DFT results

* rhombohedral BLu2 (R-3m), cell parameters taken from Gd2B: HSE computed energy band gap 0.00 eV
* orthorhombic GeIr (Pnma): r²SCAN-L computed energy band gap 0.00 eV [observed: band gap 0 eV (B13, MnP type, a metal, no gap)]
* tetragonal Ag2CuKO2 (I4/mmm), cell parameters taken from KNa2CuO2: HSE (remark: doubtful) computed energy band gap 0.78 eV
* trigonal F6InNaSr (P312), cell parameters taken from NaSrGaF6: optB88-vdW computed energy band gap 5.43 eV
* tetragonal B2La2NiPdRh4 (I4/mmm), uniaxial [001] strain of +3%: HSE computed energy band gap 0.00 eV
* 3C-aluminum nitride, uniaxial [111] strain of -1.5%: PBE0 computed energy band gap 5.20 eV [observed: unstrained AlN (zinc blende, F-43m): band gap 5.34 eV (indirect)]
* tetragonal Ca2GePSn2 (P4mm): HSE computed energy band gap 0.00 eV
* trigonal CoS2Ti (P-31m): HSE computed energy band gap 0.00 eV
* rhombohedral BiCsS2 (R3m): evGW0@r²SCAN computed energy band gap 2.11 eV [observed: BiCsS2 (γ): band gap 1.1 eV]
* rhombohedral BiInS3 (R-3): HSE computed energy band gap 1.92 eV [observed: BiInS3 (Pnma): band gap 1.3 eV (film, 500 nm, optical absorption)]
* monoclinic AuCuRb2Se2 (C2/m): PBEsol+D3(BJ) computed energy band gap 1.26 eV
* monoclinic Ba2NbO6Sb (C2/m): HSE computed energy band gap 2.21 eV
* MgZnO2 (P-6m2), +2% biaxial strain in the (10-10) plane: DD-RSH-CAM computed energy band gap 4.54 eV [observed: Mg0.5Zn0.5O (alloy): band gap 4.5 eV (film, metastable solid solution)]
* monoclinic AlIn3S6 (Cm), under 4 GPa: HSE06+D3 computed energy band gap 1.35 eV
* orthorhombic AlAsBiIn (Pmmn): HSE computed energy band gap 0.00 eV
* tetragonal AsLi6Sb (P4/mmm), superlattice with 1/1 periodicity: N12-SX computed energy band gap 1.11 eV
* cubic Co2GeMn (Fm-3m), under 7.5 GPa: HSE computed energy band gap 0.00 eV [observed: Co2GeMn (L21 Heusler, Fm-3m) at ambient pressure: band gap 0 eV (metallic, no gap)]
* monoclinic BrClH2K4 (P2/m), under 6 GPa: MN15 computed energy band gap 6.42 eV
* monoclinic AgBa2Cu3O4 (C2/m): r²SCANh computed energy band gap 2.64 eV
* cubic AsRuTa (F-43m), +3% (111) biaxial strain: GW (G0W0@r²SCAN) computed energy band gap 0.67 eV
* tetragonal Cu2Ni (I4/mmm), uniaxial [110] strain of -2.4%: HSE computed energy band gap 0.00 eV
* rhombohedral Mo2W5 (R-3m), cell parameters taken from Ti2W5: HSE computed energy band gap 0.00 eV
* rhombohedral Mg7S2Se3Te2 (R3m): r²SCAN computed energy band gap 2.00 eV
* rhombohedral IPbTeTl (R3m): MGGAC computed energy band gap 1.49 eV
* rhombohedral sodium yttrium sulfide (R-3m): evGW0@r²SCAN computed energy band gap 4.06 eV [observed: NaYS2 (R-3m): band gap 4.01 eV (doped, band edge in photoluminescence excitation)]
* CdGeN2 (R-3m): r²SCAN+rVV10 computed energy band gap 0.00 eV
* Cd3PBr2Cl (Pm): sX-LDA computed energy band gap 1.66 eV
* CdGa4P4Se (R3m), +5.4% shear strain between [1-100] and [11-20]: HSE computed energy band gap 1.82 eV
* orthorhombic sodium metaborate (Cmc21): HSE computed energy band gap 5.91 eV
* monoclinic AgGaSTe (Cc): evGW@r²SCAN computed energy band gap 1.77 eV
* rhombohedral PtS6SnTi (R3), under 2 GPa: HSE06+D3(BJ) computed energy band gap 0.93 eV
* CaAgAuIn (F-43m): HSE computed energy band gap 0.00 eV